First-principles data

Task: estimate the r²SCAN result for Nb2Ta2Sr3Ba2O15 (P3m1).
Answer: volume 13.8 Å³/atom

Task: estimate the PBE+D3(BJ) result for BiSbSe3 (R3m).
Answer: E_f -0.33 eV per atom

Q: What does PBEsol give for SnGeSb2 (I-42d)?
A: The lattice parameter a is 8.127 Å and the c-axis lattice parameter is 6.183 Å.

Q: What does PBE give for the (11-20) surface of cadmium copper sulfide CdCuS2 (P3m1) (3.8 Å film) (remark: doubtful: it includes the strain energy of another functional's geometry)?
A: The specific surface energy is 0.28 J/m2.

Task: estimate the LDA result for CsK intermetallic (Pm-3m).
Answer: electronic density of states near the Fermi level (within about 0.4 eV) 0.979 states/eV per atom

Q: What does LDA give for FeSi-type AlPt (remark: doubtful: it includes the strain energy of another functional's geometry)?
A: The E_f is -1.06 eV per atom.
Experimentally, it has a formation enthalpy of -199.9 kJ/mol (quoted from the de Boer and Pretorius compilations).

Task: estimate the HSE06@PBE result for the (11-20) surface of Zn3SeTe2 (P3m1) (4.2 Å film).
Answer: CBM depth below vacuum 2.78 eV

Task: estimate the HSE06@PBE result for a sheet of MoSeS (C2/m) (2 layers).
Answer: CBM depth below vacuum 3.66 eV

Task: estimate the PBEsol result for neutral antimony on the magnesium site (Sb_{Mg}) (next to 2 Ag and 10 Mg) in magnesium silver antimonide Mg14AgSb (P-6m2) (32-atom cell).
Answer: electronic density of states near the Fermi level (within about 0.4 eV) 0.395 states/eV per atom

Task: estimate the GFN1-xTB (tight binding) result for SiC7 (P-43m).
Answer: volume 7.0 Å³/atom

Q: What does r2SCAN+D3(BJ) give for a two-dimensional crystal of Sn3SSe5 (Cm) (1 layer)?
A: The theoretical energy band gap is 1.14 eV.
When bulk Sn3SSe5 (alloy, P-3m1) is measured, the optical gap is 1.41 eV (300 K, piezoreflectance).

Task: estimate the PBE result for the (111) surface of diamond cubic Si (Fd-3m) (15.7 Å film, hydrogen-capped).
Answer: E_vac − E_VBM 4.73 eV